DFT results

Task: estimate the SG4 result for ordered Nb3As0.75P0.25 [Fm-3].
Answer: volume 16.2 Å³ per atom

Q: What does PET-OMat-S (machine-learned potential) give for InZr3C2 MAX phase?
A: The volume is 16.7 Å³ per atom.

Task: estimate the DFT (PBEsol) result for Ir3Rh5 [P4/mmm].
Answer: volume 13.7 Å³ per atom

Task: estimate the r²SCAN+rVV10 result for WVSSe2Te [P3m1].
Answer: volume 21.1 Å³ per atom

Task: estimate the r²SCAN+rVV10 result for ordered CdS0.5Se0.5 [P4/nmm].
Answer: volume 21.5 Å³ per atom

Q: What does CHGNet 0.3.0 (machine-learned potential) give for BaAl2NbO6 [I-42m] (at 6 GPa)?
A: The volume is 10.7 Å³ per atom.

Task: estimate the DFT (PBEsol) result for NbSn3S5Se3 [Cm] (at p = 0.5 GPa).
Answer: volume 23.6 Å³ per atom

Q: What does DFT (PBEsol) give for Li2CdSiS2Se2 [Cc]?
A: The volume is 21.8 Å³ per atom.

Q: What does HSE06 hybrid DFT give for CuAuInAlTe4 [I-4] ((110) plane strained biaxially by -0.8%)?
A: The volume is 30.0 Å³ per atom.

Task: estimate the EAM (force field) result for TiAg6Al5 [Cmmm] ((001) plane strained biaxially by +1%).
Answer: volume 17.0 Å³ per atom

Q: What does r²SCAN-L give for CdHg4SeTe4 [Imm2]?
A: The volume is 34.9 Å³ per atom.

Task: estimate the PET-OMat-S (machine-learned potential) result for Sr6Pt2Au [P-31m].
Answer: volume 39.6 Å³ per atom

Q: What does PBEsol+D3(BJ) give for RbKCdO2 [I4mm] ((001) plane strained biaxially by +1.5%)?
A: The volume is 21.8 Å³ per atom.

Task: estimate the HSE06 hybrid DFT result for Al4InP2Sb3 [Imm2] (uniaxial strain ε = +1.5% along [001]).
Answer: volume 26.6 Å³ per atom

Experiment gives unstrained Ni3P (I-4) a volume of 10.98 Å³/atom (diffraction).
Task: estimate the r2SCAN meta-GGA result for Ni3P [I-4] (+1.2% uniaxial strain along [001]).
Answer: volume 10.7 Å³ per atom

Q: What does r2SCAN meta-GGA give for Cs4Ca2Cl4IBr3 [Amm2] (uniaxial strain ε = +1% along [010])?
A: The volume is 38.9 Å³ per atom.

Task: estimate the DFT (PBEsol) result for ordered Zr0.75Ti0.25Se [Fdd2] ((100) plane strained biaxially by -2.4%).
Answer: volume 18.2 Å³ per atom

In the lab, unstrained GaNbO4 (C2) shows a volume of 12.59 Å³/atom (diffraction).
Q: What does r2SCAN meta-GGA give for GaNbO4 (gallium niobate) [C2/m] (uniaxial strain ε = +1.5% along [100])?
A: The volume is 12.6 Å³ per atom.

Q: What does r2SCAN meta-GGA give for WCrSi4C6 [P3m1] ((0001) plane strained biaxially by +0.8%)?
A: The volume is 11.1 Å³ per atom.

Q: What does MACE-MPA-0 (machine-learned potential) give for CdPb4Se5 [I4/mmm] (+2% biaxial strain in the (110) plane)?
A: The volume is 30.1 Å³ per atom.

Task: estimate the MACE-MPA-0 (machine-learned potential) result for PdAu [Pm-3m].
Answer: volume 16.9 Å³ per atom

Q: What does HISS give for Cr3W6Ta2 [C2/m]?
A: The volume is 15.1 Å³ per atom.

Task: estimate the LAK result for K2CaH4 [I4/mmm].
Answer: volume 19.5 Å³ per atom

Q: What does AM05 give for SrAg4 [I4/mmm] ((100) plane strained biaxially by +0.8%)?
A: The volume is 22.7 Å³ per atom.